Crystal, Symmetry, System, measured, Method, Remark, Result
Zr3Ni, "P4/mmm, No. 123", -, -, GGA-PBEsol, -, "bulk resistivity × MFP, directional mean 11.95 10⁻¹⁶ Ω m²; ρλ figure of merit for basal-plane transport 11.82 10⁻¹⁶ Ω m²; product of resistivity and electron mean free path along the c direction 12.22 10⁻¹⁶ Ω m²; isotropic Poisson ratio (VRH) 0.328; polycrystalline P-wave velocity 4.999 km/s; isotropic aggregate VS 2.532 km/s"
HgYOSe, "C2, No. 5", -, -, WC, -, harmonic mean of the directional hole effective masses 0.677 m_e
NaH4WNS4, I-4, -, -, rVV10, -, harmonic mean of the directional hole effective masses 1.238 m_e
Fe2CuAl3, P4/mmm, -, -, LDA, -, DOS within ~0.4 eV of EF 0.855 states/eV per atom; largest local magnetic moment (spin contribution) 0.000 Bohr magnetons
HfZr5Al3N3, "Cm, No. 8", -, -, GGA-PBEsol, -, Debye temperature from elastic constants 517.7 K
LaYOs4, "F-43m, No. 216", -, -, SevenNet-0 (machine-learned potential), -, volume per atom 19 Å3/atom
rock-salt gallium telluride, "Fm-3m, No. 225", "uniaxial ε_[111] = -3%, ε⊥ = 0", -, LDA, -, min. optical phonon freq. at Γ (imag. as negative) 100.1 cm^-1
ScTa3Zr2, "P-62m, No. 189", -, -, PET-OMat-S (machine-learned potential), -, volume per atom 21 Å3/atom
CoSn, "Cmcm, No. 63", -, -, r²SCAN, -, volume per atom 17 Å3/atom
Mn2RhB2, "Cmmm, No. 65", applied [010]–[001] shear of +3%, -, GGA-PBEsol, -, min. optical phonon freq. at Γ (imag. as negative) 135.3 cm^-1
fluorite-type PtSn2, -, under biaxial strain of +1.2% in the (110) plane, -, GGA-PBEsol, -, min. optical phonon freq. at Γ (imag. as negative) 119.9 cm^-1
ordered Hg0.2Cd0.8Se0.8Te0.2, "Imm2, No. 44", cell parameters taken from HgZn4Se4Te, -, GGA-PBEsol, -, calculated band-gap energy 0.4 eV
FeGe2, I4/mcm, -, -, HSE, doubtful; without LO-TO splitting, highest phonon wavenumber at q = 0 (without LO–TO splitting) 274 cm^-1
CoGaS, Pmn21, -, -, GGA-PBEsol, without LO-TO splitting, highest phonon wavenumber at q = 0 (without LO–TO splitting) 432 cm^-1
Co2IrSi3, "P4/mmm, No. 123", cell parameters taken from Ru2IrSi3, -, PBEsol+SOC, -, calculated band-gap energy 0.0 eV
Ta2W2CN3, Pm, -, -, r²SCAN, -, lattice constant a 5.710 angstrom; length of lattice vector b 2.918 angstrom; length of lattice vector c 5.807 angstrom; crystallographic density Dx 15.43 g/cm^3; mean nearest-neighbour (NN) spacing 2.184 angstrom; lattice angle β of the conventional cell 119.3 degrees
BaZn2GaGe, "I-4m2, No. 119", -, -, PET-MAD-S 1.6 (machine-learned potential), without LO-TO splitting, highest phonon wavenumber at q = 0 (without LO–TO splitting) 161 cm^-1
TlSnSe3, "P-31m, No. 162", -, -, LDA, without LO-TO splitting, highest phonon wavenumber at q = 0 (without LO–TO splitting) 232 cm^-1
IrRu3, "P6_3/mmc, No. 194", -, -, GGA-PBEsol, -, DOS within ~0.4 eV of EF 0.824 states/eV per atom; modulus of rigidity (Hill average) 215.2 GPa; VRH-averaged elastic modulus E 539.1 GPa; c11 659.7 GPa; c12 211.9 GPa; c13 196.9 GPa
TiSn3S3Se5, "P3m1, No. 156", uniaxially strained by -0.8% along [1-100], -, rVV10, -, min. optical phonon freq. at Γ (imag. as negative) -53.94 cm^-1
SrIrPdGa2, "I-4m2, No. 119", -, -, PET-OMAD-S (machine-learned potential), -, modulus of rigidity (Hill average) 38.57 GPa; VRH-averaged elastic modulus E 100.5 GPa; c11 134.9 GPa; c12 57.58 GPa; c13 67.19 GPa; c33 109.1 GPa
Ba2SrMn2O8, R-3m, -, -, LDA, -, magnetic moment 0.3 μB per atom
chalcopyrite silver gallium selenide, -, at 1.5 GPa, AgGaSe2 (I-42d) at ambient pressure: volume 24.42 Å³/atom (diffraction), GGA-PBEsol, -, volume per atom 24 Å3/atom
PdAl2, "Fm-3m, No. 225", applied [110]–[001] shear of +6.75%, -, HSE, without LO-TO splitting, highest phonon wavenumber at q = 0 (without LO–TO splitting) 283 cm^-1
PbGaAlS4, "P4/nbm, No. 125", -, -, vdW-DF3-opt1, -, average electron effective mass 0.21 m_e
Ba2AuAs, "Fm-3m, No. 225", -, -, r²SCAN, without LO-TO splitting, highest phonon wavenumber at q = 0 (without LO–TO splitting) 102 cm^-1
FeGa2Te4, "P-42m, No. 111", uniaxially strained by -3.6% along [001], -, TM, not the ground state, DOS within ~0.2 eV of EF 0.121 states/eV per atom; spin polarization near the Fermi level 2.74 %; largest local magnetic moment (spin contribution) 3.189 Bohr magnetons
TaWV2S8, "Pmm2, No. 25", under biaxial strain of +1.6% in the (010) plane, -, PBEsol+DMFT, -, largest paramagnetic-state d-shell local moment at long times 0.868 Bohr magnetons; max. instantaneous d moment 1.940 Bohr magnetons; quasiparticle mass enhancement factor m*/mb 1.591
Pb3HgSe2Te2, P3m1, -, -, GGA-PBEsol, -, formation energy per atom -0.2 eV atom⁻¹
LiFe2IO6, R3, -, -, SevenNet-0 (machine-learned potential), -, modulus of rigidity (Hill average) 29.75 GPa; VRH-averaged elastic modulus E 76.87 GPa; c11 117.6 GPa; c12 66.65 GPa; c13 21.65 GPa; c33 107.9 GPa
Co4Ni6CuAg, "I4/mmm, No. 139", -, -, GGA-PBEsol, -, volume per atom 11 Å3/atom
Li2CdGeSe2S2, "P1, No. 1", -, -, rev-vdW-DF2, doubtful, harmonic mean of the directional hole effective masses 0.603 m_e